According to DFT-PBE, L10 ZnPt has a C13 of 148.9 GPa, a C33 of 211.4 GPa, a C44 of 76.90 GPa, a Drude plasma energy ħω_p averaged over directions of 7.289 eV, a basal-plane Drude plasma energy ħω_p of 6.580 eV and a Drude plasma energy ħω_p along the c axis of 8.531 eV.
According to PBE+U, VTaO4 (Cmc21) (remark: doubtful) has an electron effective mass m* of 2.30 m0.
According to PBE+D3(BJ), MoWS4 (P-6m2, #187) ((0001) in-plane biaxial strain of +2.25%) has a frequency of the lowest Γ-point optical mode (negative values denote imaginary frequencies) of 30.87 cm-1 and a mean clamped-ion dielectric constant of 12.54.
At the DFT (LDA) level, AuCuSn8 (C222) shows a N(E) within ~0.2 eV of E_F of 0.453 states/eV per atom.
At the PET-MAD-S 1.6+D3(BJ) (machine-learned potential) level, Mo3WS6Se2 (Pmm2, #25) (remark: without LO-TO splitting) shows a highest optical phonon frequency at Γ of 431 cm-1.
According to DFT-PBE, BiPb2AlO6 (Fm-3m, #225) has a density of 9.354 g/cm^3, an average distance from each atom to its closest neighbor of 2.136 Å, an a-axis lattice constant of 8.093 Å and an avg. NN distance at the Al site (6 neighbors) of 1.932 Å.
According to PET-OMAD-S (machine-learned potential), WSnNa2O6 (R-3, #148) ((0001) in-plane biaxial strain of -1.5%) has a strain energy of 4.591 meV per atom and a half-trace of the in-plane stress tensor (compression negative) of -4.275 GPa.
Measurements on Ga2O3 (R-3c) find a smallest direct gap of 5.32 eV (corundum). According to PBE0@PBE, α-Ga2O3 (R-3c, #167) has a theoretical smallest direct gap of 5.348 eV.
According to DFT-PBEsol, Zn2SSe (P-4m2, #115) ((001) in-plane biaxial strain of +0.5%) has a theoretical smallest direct gap of 1.341 eV.
According to hybrid DFT (HSE06), TiSiC2 (P6_3mc, #186) (under uniaxial strain of +1.6% in the [0001] direction) has a theoretical smallest direct gap of 1.840 eV.
At the MEAM (force field) level, CoCu (P-6m2) (-1% uniaxial strain along [11-20]) shows a strain energy of 0.746 meV per atom and a uniaxial tensile stress (negative in compression) of -2.066 GPa.
According to DFT (LDA), AlNiFeRu (F-43m, #216) (under uniaxial strain of +1.6% in the [111] direction) has a magnetic moment per atom of 0.99 μ_B/atom.
At the DFT-PBEsol level, NbYO4 (Cmmm, #65) shows a hole effective mass (harmonic mean over directions) of 2.257 m0.
According to MACE-MPA-0 (machine-learned potential), ZnBe3O4 (Pm, #6) has a mean atomic volume of 8.3 Å^3/atom.
When PbS (rock salt) is measured, the band gap is 0.4 eV (end member of PbS-SrS alloy series). At the BLYP level, PbS (F-43m, #216) shows a theoretical band gap of 0.95 eV.
At the DFT-PBEsol level, a sheet of Pt3TeSSe4 (remark: doubtful) shows an E_vac − E_CBM of 4.60 eV.
At the GLLB-SC level, W2SSeTe2 (P3m1, #156) (0.5 GPa) (remark: doubtful) shows an electron effective mass m* of 0.57 m0.
According to hybrid DFT (HSE06), Na2O (Fm-3m, #225) has a theoretical band gap of 3.42 eV.
At the PET-OMAD-S+D3(BJ) (machine-learned potential) level, W4S3Se5 (P3m1, #156) (P3m1 site ordering, fraction of unlike pairs = 25%) shows an enthalpy of formation of -0.74 eV atom⁻¹.
Experimentally, C (Fd-3m) has a bulk modulus of 442 GPa (diamond, isothermal). According to PET-OMAD-S (machine-learned potential), diamond (C) has a compression modulus of 424 GPa.
At the PET-OMat-S (machine-learned potential) level, PdFeMn (Cm, #8) (remark: doubtful) shows a θ_D from elastic constants of 323.8 K.
According to WC, Al3GaO6 (R3, #146) (-3% [0001] uniaxial strain, lateral dimensions fixed) (remark: doubtful: it includes the strain energy of another functional's geometry) has a strain energy of 5.891 meV per atom.
According to MACE-MPA-0 (machine-learned potential), Al6MgAuHf4 (C2/m, #12) has a mean atomic volume of 17.9 Å^3/atom.
According to LDA+SOC, purple plague (Al2Au) (Fm-3m, #225) has a N(E) within ~0.2 eV of E_F of 0.295 states/eV per atom and an average v_F of 10.33 10⁵ m/s.
According to HSEsol, TaAgO3 (Pm-3m, #221) has a theoretical band gap of 3.34 eV.
Experimentally, Si (diamond, Fd-3m) has a density of 2328 kg/m³ (298 K). At the DFT-PBE level, beta-tin Si (I4_1/amd, #141) shows a density of 3.023 g/cm^3, an average distance from each atom to its closest neighbor of 2.491 Å, an a-axis lattice constant of 4.799 Å, a cell length c of 2.679 Å and an avg. NN distance at the Si site (6 neighbors) of 2.554 Å.
At the PET-OMAD-S (machine-learned potential) level, a 2D form of SnZrTiSe6 shows an average in-plane Young's modulus Y_2D of 46.91 N/m.
At the PBEsol0 level, InZnScO4 (R3m, #160) shows a theoretical band gap of 4.08 eV.
According to MACE-MPA-0 (machine-learned potential), GaScO3 (P6_3/mmc, #194) (under uniaxial strain of +2% in the [0001] direction) has a strain energy of 2.193 meV per atom and a uniaxial tensile stress (negative in compression) of 3.088 GPa.
At the DFT-PBEsol level, InAg (P3m1, #156) (under uniaxial strain of +1.6% in the [0001] direction) (remark: doubtful) shows a N(E) within ~0.2 eV of E_F of 0.320 states/eV per atom.
Experimentally, Nb (Im-3m) at ambient pressure has a volume of 18.07 Å³/atom (diffraction). At the DFT (r2SCAN) level, body-centered cubic Nb (5 GPa) shows a mean atomic volume of 17.5 Å^3/atom.
At the rev-vdW-DF2 level, Sn8SSe4Te3 (Pm) shows a hole effective mass (harmonic mean over directions) of 0.317 m0.